DFT results

formula & symmetry & case & lab value & theory & remark & result \\
\hline
PtSe2 & - & atomically thin sheet & - & PBEsol & - & a 3.700 angstrom; z_max − z_min of the atomic positions 2.591 angstrom \\
CdSe & Fm-3m & - & CdSe (hexagonal, P63mc): density 5.655 g/cm³ (single crystal, 298 K) & PBEsol & - & a 5.636 angstrom; D_calc 7.102 g/cc; ⟨dNN⟩ 2.818 angstrom; average distance between Se and its 6 nearest neighbours 2.818 angstrom \\
MgZrInC & P-6m2 & - & - & r2SCAN & - & a 3.378 angstrom; lattice parameter c 14.89 angstrom \\
AlPS4 & P222 & - & a = 5.61, b = 5.67, c = 9.05 Å (diffraction, on the paper's own axes) & PBE+D3(BJ) & - & a 5.637 angstrom; cell length b 5.640 angstrom; lattice parameter c 9.200 angstrom \\
Sn3GeO8 & Pmm2 & - & - & PBE & - & a 6.717 angstrom; cell length b 6.733 angstrom; lattice parameter c 6.325 angstrom \\
eta-AuSn4 & Ccce & - & a = 6.547, b = 11.757, c = 6.496 Å (X-ray diffraction, on the paper's own axes); AuSn4 (η, PtSn4 type, Aea2): density 9.2 g/cm³ & PBE & - & a 6.670 angstrom; cell length b 11.97 angstrom; lattice parameter c 6.552 angstrom; D_calc 8.533 g/cc; ⟨dNN⟩ 2.906 angstrom; average distance between Au and its 8 nearest neighbours 2.922 angstrom \\
CsLaS2 & R-3m & phosphorus atom occupying a sulfur lattice site, 1 of 14 replaced & - & PBE & - & a 4.369 angstrom; lattice parameter c 24.16 angstrom; average of the 3 shortest interatomic distances from the doping site 2.996 angstrom; relative change in mean atomic volume 0.641 % \\
Mg2CdZnO4 & P3m1 & chlorine atom occupying an oxygen lattice site (next to 1 Mg and 3 Zn), dopant: Cl, 6.25% & - & PBEsol & - & a 3.355 angstrom; lattice parameter c 11.00 angstrom; average of the 4 shortest interatomic distances from the doping site 2.381 angstrom; relative change in mean atomic volume 4.312 % \\
NbAl12 & Im-3 & - & - & PBEsol & - & a 7.618 angstrom; D_calc 3.130 g/cc; ⟨dNN⟩ 2.756 angstrom; minimum interatomic distance 2.756 angstrom \\
rhombohedral Sb & R-3m & Ge substituting for Sb, 1 in 32 & - & r2SCAN & - & a 4.304 angstrom; lattice parameter c 11.69 angstrom; average of the 6 shortest interatomic distances from the doping site 3.072 angstrom; relative change in mean atomic volume -0.688 % \\
W3MoS8 & Imm2 & Fe substituting for Mo, 1 in 4 & - & PBE+D3(BJ) & - & a 3.161 angstrom; cell length b 24.19 angstrom; lattice parameter c 5.446 angstrom; average of the 6 shortest interatomic distances from the doping site 2.292 angstrom; relative change in mean atomic volume -0.305 % \\
BiSbTe3 & - & In substituting for Bi in a sheet, 1 in 4 & - & PBE & - & a 4.358 angstrom; cell length b 7.536 angstrom; z_max − z_min of the atomic positions 7.522 angstrom; average of the 6 shortest interatomic distances from the doping site 3.066 angstrom; change in the in-plane area per atom -0.719 % \\
GaAlPAs & R3m & Fe substituting for Ga, 1 in 7 & - & r2SCAN & - & a 3.931 angstrom; lattice parameter c 19.30 angstrom; average of the 4 shortest interatomic distances from the doping site 2.392 angstrom; relative change in mean atomic volume -0.128 % \\
LiMnS2 & R-3m & - & - & PBE & not the ground state & a 3.529 angstrom; lattice parameter c 18.09 angstrom; D_calc 3.217 g/cc; ⟨dNN⟩ 2.497 angstrom; minimum interatomic distance 2.456 angstrom \\
CdZn2S3 & R3 & - & - & PBE & - & a 6.862 angstrom; lattice parameter c 19.50 angstrom \\
BaSrTi2O6 & I4mm & antimony atom occupying a titanium lattice site, 1 of 6 replaced & - & PBE & - & a 5.658 angstrom; average of the 5 shortest interatomic distances from the doping site 1.999 angstrom \\